Computed values

Task: estimate the r2SCAN result for tetragonal calcium titanate perovskite.
Answer: volume 11 Å^3/atom
In the lab, CaTiO3 (I4/mcm) shows a volume of 11.76 Å³/atom (298 K, diffraction).

Task: estimate the PBEsol result for Ba₅Al₆O₁₄ (Cmc2₁) (temperature: 300).
Answer: κL in the highest-conductivity direction (BTE, PBEsol, 300 K) 2.94 W/m-K, average κL at room temperature without isotope scattering (PBEsol, phonon BTE) 2.54 W/m-K, relative contribution of four-phonon processes to the scattering of heat-carrying modes at room temperature, from the Boltzmann transport equation with the PBEsol functional 6.5 %, Λ50 (PBEsol phonon BTE, 300 K) 44.4 nm, phonon thermal conductivity in the a direction at room temperature from the BTE with PBEsol force constants 2.55 W/m-K and lattice thermal conductivity along the b axis at room temperature from the Boltzmann transport equation with PBEsol 2.94 W/m-K

Q: What does r²SCAN+U give for Sc₃VO₆ (R3̄)?
A: The decomposition energy ΔEd (compound minus competing phases) is 2 meV/atom.

Q: What does r2SCAN give for SrPtGe (Pnma)?
A: The bulk modulus is 83 GPa.

Q: What does HSE06 give for Ga₃AlO₆ (P1̄)?
A: The theoretical lowest direct bandgap is 4.66 eV and the theoretical SOC-corrected band gap is 4.63 eV.
In the lab, Al0.5Ga1.5O3 (alloy, monoclinic beta, C2/m) shows a band gap of 5.15 eV (film, XPS energy loss onset).

Task: estimate the r2SCAN result for Mn₁₃Fe₂ (P1̄).
Answer: maximum local moment m_max 3.71 μ_B, volume magnetization μ0M 0.00 T and absolute value of the spin polarization at EF 0.00 %

Q: What does r²SCAN+U give for FeSb2O4 (P42/mbc)?
A: The volume is 16 Å^3/atom.
As measured, it has a volume of 15.60 Å³/atom (diffraction).

Q: What does r2SCAN give for MnCo₂Ga₄ (P4/mmm)?
A: The bulk modulus is 110 GPa.

Q: What does r2SCAN give for gamma-magnesium orthosilicate?
A: The largest longitudinal-mode acousto-optic figure of merit is 0.18 10⁻¹⁵ s³/kg, the maximum Brillouin figure of merit n⁷p²/(ρv) is 0 10⁻⁹ m² s/kg, the orientation-averaged dn/dp is -0.67 10⁻³ per GPa and the highest photoelastic stress coefficient is 1.71 per TPa.

Q: What does r2SCAN give for Lu₂CoAl₃ (P6₃/mmc)?
A: The ratio of the second-largest to the largest principal plasma energy is 1, the solar absorptance of a flat surface is 43 %, the T_vis (daylight, 10 nm thick film) is 21 %, the plasmonic FOM (−Re ε/Im ε) at 633 nm is 0.00, the reflectivity R(λ = 633 nm) is 53 % and the absolute reflectance anisotropy between polarizations at 633 nm is 2 points.

Task: estimate the r2SCAN result for V₂Al (Fmmm).
Answer: density ρ 5.14 g cm⁻³, crystal binding energy relative to isolated atoms 4.50 eV per atom and density of states at the Fermi level 0.72 per eV per atom

Task: estimate the Boltzmann equation in r²SCAN result for Cr₄SnSe₈ (F4̄3m) (remark: without scattering by electrons or spins; metallic, and in good metals electrons carry most of the heat; the lattice part leaves out scattering by electrons, so may be too high).
Answer: highest-to-lowest directional ratio of lattice thermal conductivity κl at room temperature obtained by solving the BTE with r2SCAN force constants 1.00, minimum principal component of κph(300 K) from the BTE at the r²SCAN level 6.98 W/m-K and r2SCAN direction-averaged lattice thermal conductivity κL at room temperature 6.98 W/m-K